formula; space group; case; functional; remark; result; lab value
rhombohedral Mn2YBiO6; R3, no. 146; -; GGA-PBEsol; -; "single-crystal elastic constant C44 57.29 GPa; largest atomic spin magnetic moment 3.515 μB; Hill-averaged Poisson ratio 0.338; longitudinal wave velocity of the polycrystalline aggregate 5.432 km/s; S-wave velocity of the polycrystalline material 2.687 km/s; Debye temperature derived from elastic moduli 397.2 K"; -
Al5P2AsSb2; R3m; -3% biaxial strain in the (0001) plane; PET-OMat-S (machine-learned potential); without LO-TO splitting; maximum zone-center phonon frequency (no LO-TO splitting) 433 cm-1; -
orthorhombic Cu2CdGeS2Se2; Fmm2, no. 42; -3.6% biaxial strain in the (001) plane; r²SCAN; -; "energy difference ΔE with respect to the unstrained lattice 14.96 meV per atom; avg. in-plane stress (+ = tension) -3.199 GPa"; -
monoclinic Sc2TiNbO7; Cm, no. 8; -; r²SCAN; -; E_form -3.35 eV atom⁻¹; -
trigonal Cd3Hg3Se5Te; P3m1, no. 156; -1.5% biaxial strain in the (10-10) plane, other dimensions held; N12; -; computed E_gap 0.00 eV; -
cubic WRu2Zn; Fm-3m, no. 225; at 7.5 GPa; vdW-DF3-opt1; -; atomic volume 13.6 Å³ per atom; -
orthorhombic VRuPtAu; Pmmm, no. 47; -; rev-vdW-DF2; -; E_form -0.09 eV atom⁻¹; -
triclinic Pd3Pt5In4; P-1, no. 2; -; HSEsol; -; "average DOS within approximately ±0.4 eV of the Fermi level 0.247 states/eV per atom; ΔH_mix relative to Pd2In (C2/m) and Pt2In (C2/m) -17.57 meV per atom"; -
rhombohedral Ca2Rh3Ni; R-3m, no. 166; +2% uniaxial strain along [1-100]; HSE; -; "average DOS within approximately ±0.2 eV of the Fermi level 0.571 states/eV per atom; energy difference ΔE with respect to the unstrained lattice 2.904 meV per atom; uniaxial stress (+ tensile, − compressive) 2.769 GPa"; -
orthorhombic platinum monoboride; Pnma, no. 62; -; TM; -; atomic volume 11.2 Å³ per atom; PtB (P63/mmc): volume 9.91 Å³/atom (diffraction)
hexagonal YNiRh; P-6m2, no. 187; on the lattice of YNiCu; r²SCAN; -; magnetic moment 0.00 Bohr magnetons per atom; -
RbNa2CuO2; I4mm; on the lattice of KNa2CuO2; HSE06+BSE; -; EB of the lowest-lying direct exciton 1.510 eV; -
orthorhombic BaYAgSe3; Cmcm, no. 63; -; DFT-LDA; -; atomic volume 25.2 Å³ per atom; volume 26.36 Å³/atom (diffraction)
FrRbK2OBr2; I4mm; -; GGA-PBEsol; doubtful; "one-third of the trace of the high-frequency dielectric tensor 3.001; directionally averaged long-wavelength refractive index 1.732"; -
rhombohedral Sn2GeSi2; R-3m, no. 166; -; GGA-PBEsol; -; E_form 0.14 eV atom⁻¹; -
orthorhombic lanthanum aluminium oxide; Imma, no. 74; -; PET-OMat-S (machine-learned potential); -; atomic volume 11.1 Å³ per atom; LaAlO3 (Pm-3m): volume 11.08 Å³/atom (diffraction)
rhombohedral SnSbSe3; R-3, no. 148; -; optB88-vdW; -; lowest zone-centre optic mode frequency (negative when imaginary) 40.12 cm-1; -
MgCd3Zn2Se6; P3m1; +1.6% biaxial strain in the (11-20) plane; r²SCAN; -; atomic volume 26.8 Å³ per atom; -
Sc4Al3N7; R3m; -; GGA-PBEsol; -; "Hill shear modulus 162.5 GPa; Hill Young's modulus EH 394.2 GPa; single-crystal elastic constant C11 460.7 GPa; single-crystal elastic constant C12 127.0 GPa; single-crystal elastic constant C13 93.89 GPa"; -
tetragonal Ti2TaAl5; I4/mmm, no. 139; -; HSE; -; average DOS within approximately ±0.2 eV of the Fermi level 0.361 states/eV per atom; -
orthorhombic MnNi5; Cmmm, no. 65; +2.25% shear strain between [100] and [010]; r²SCAN; -; magnetic moment 1.17 Bohr magnetons per atom; -
rhombohedral LaAuCu2; R3m, no. 160; -; SevenNet-0 (machine-learned potential); -; E_form -0.36 eV atom⁻¹; -
triclinic Sc3AuO6; P-1, no. 2; -; r2SCAN+D3(BJ); -; hole effective mass (harmonic mean over directions) 1.761 m_0; -
tetragonal BaCu2Te2; I4/mmm, no. 139; -; GGA-PBEsol; doubtful: two programs disagree under PBEsol; lowest zone-centre optic mode frequency (negative when imaginary) 25.36 cm-1; -
monoclinic MgCdHg2Se4; Cm, no. 8; -; MACE-MPA-0 (machine-learned potential); -; bulk modulus B 40 GPa; -
tetragonal MoNi; P4/mmm, no. 123; -; HSE; without LO-TO splitting; maximum zone-center phonon frequency (no LO-TO splitting) 239 cm-1; -
tetragonal Nb3Te2; I4/mmm, no. 139; +2% biaxial strain in the (001) plane, other dimensions held; MN15-L; -; average DOS within approximately ±0.2 eV of the Fermi level 0.506 states/eV per atom; -
rhombohedral BaTiO3; R3m; +0.8% biaxial strain in the (0001) plane; GGA-PBEsol; -; "lowest zone-centre optic mode frequency (negative when imaginary) 155.7 cm-1; isotropic average of the lattice thermal conductivity tensor at room temperature 5.969 W/m·K; lattice thermal conductivity perpendicular to the c axis at room temperature 5.962 W/m·K; lattice thermal conductivity parallel to c (300 K) 5.982 W/m·K; direction-averaged lattice contribution to the thermal conductivity at room temperature with every element isotopically pure 5.988 W/m·K"; unstrained BaTiO3 (P4mm): thermal conductivity 6.2 W/(m K) (300 K), thermal conductivity 5.5 W/(m K) (in the basal plane, 300 K, steady state), thermal conductivity 2.6 W/(m K) (single crystal, along c, 295 K, frequency-domain thermoreflectance)
zinc-blende InSb; F-43m; +2% biaxial strain in the (001) plane; GGA-PBEsol; -; atomic volume 35.3 Å³ per atom; unstrained InSb (F-43m): volume 33.98 Å³/atom (diffraction)
orthorhombic Hf5TiIn2; C222, no. 21; -; GGA-PBEsol; doubtful: the average over energy may be far from the value at the Fermi level itself, and can even change the other way; average DOS within approximately ±0.4 eV of the Fermi level 0.880 states/eV per atom; -
tetragonal Mg2GaSn; I4/mmm, no. 139; -; PET-MAD-S 1.6 (machine-learned potential); -; atomic volume 20.8 Å³ per atom; -
orthorhombic Ga2Al2As3Sb; Cmm2, no. 35; -; GFN1-xTB (tight binding); -; bulk modulus B 60 GPa; -